Calculated properties

## VW3Si8 in Immm
SCAN results
remark: doubtful: the average over energy may be far from the value at the Fermi level itself, and can even change the other way
electronic density of states near the Fermi level (within about 0.4 eV): 0.235 states/eV per atom

## AlN, +1% (0001) biaxial strain, out-of-plane dimension fixed
r²SCAN+D3(BJ) results
calculated band-gap energy: 4.77 eV
measured: unstrained AlN (wurtzite, P63mc): band gap 6.2 eV (300 K, direct)

## Sr4MgTi3O10 in I4/mmm
MACE-MPA-0 (machine-learned potential) results
structural energy difference relative to the Cm form: 111.5 meV atom⁻¹

## diamond-cubic Ge in Fd-3m
GFN1-xTB (tight binding) results
K0: 70 GPa
measured: bulk modulus 77 GPa (diamond cubic)

## ordered W0.5Mo0.5Se2, two-dimensional crystal, uniaxial strain of +1.5% in the sheet plane, transverse to the shortest primitive vector
HSE06@PBE results
calculated band-gap energy: 2.06 eV

## TaW2CN2 in P-6m2
DFT (PBEsol) results
formation energy: -0.69 eV atom⁻¹

## HfO2 in Pca21, -1% axial strain in the [100] direction
DFT (PBEsol) results
min. optical phonon freq. at Γ (imag. as negative): 123.9 cm^-1
ε∞ (isotropic average): 5.076
polarization-averaged long-wavelength refractive index: 2.253
measured: unstrained HfO2 (phase not stated): electronic permittivity 4 (from refractive index squared), refractive index 2.08 (at 480 nm)

## CoBi in P63/mmc
DFT (PBEsol) results
formation energy: 0.16 eV atom⁻¹

## Sr2RuTiO6 in P4/mmm, +1.6% (001) biaxial strain, out-of-plane dimension fixed
DFT (PBE) results
remark: doubtful
net magnetization: 0.07 μB per atom

## TaC in P63mc, constrained to the TaN lattice
DFT (PBEsol) results
electronic density of states near the Fermi level (within about 0.2 eV): 0.745 states/eV per atom
⟨vF⟩: 3.924 10⁵ m/s

## Nb3TiO8 in Cmmm
MACE-MPA-0 (machine-learned potential) results
V/N: 11.9 Å³/atom

## Sr2GaMnO5F in Pmmm
DFT (PBEsol) results
remark: not the ground state
a-axis lattice constant: 3.796 Å
cell length b: 3.890 Å
c-axis lattice parameter: 7.668 Å
density: 5.849 g cm⁻³
average nearest-neighbor distance ⟨dNN⟩: 2.046 Å
distance from strontium to the closest atom in its first coordination shell: 2.624 Å

## Sc2PCl in Fmmm, at 3 gigapascals
r2SCAN meta-GGA results
a-axis lattice constant: 6.940 Å
cell length b: 7.456 Å
c-axis lattice parameter: 12.02 Å
density: 3.340 g cm⁻³
average nearest-neighbor distance ⟨dNN⟩: 2.592 Å
distance from chlorine to the closest atom in its first coordination shell: 2.528 Å

## TlLiOS in P4/nmm
DFT-LDA results
remark: without LO-TO splitting
maximum zone-center phonon frequency (no LO-TO splitting): 526 cm^-1

## ordered GaP0.5As0.5 in P-4m2, constrained to the In2PAs lattice
DFT (PBEsol) results
average nearest-neighbor distance ⟨dNN⟩: 2.576 Å
mean distance d_avg of the 4 nearest atoms from the Ga site: 2.590 Å

## ordered CdSe0.5Te0.5 in R3m, (0001) in-plane biaxial strain of +2%
SevenNet-l3i5 (machine-learned potential) results
V/N: 33.9 Å³/atom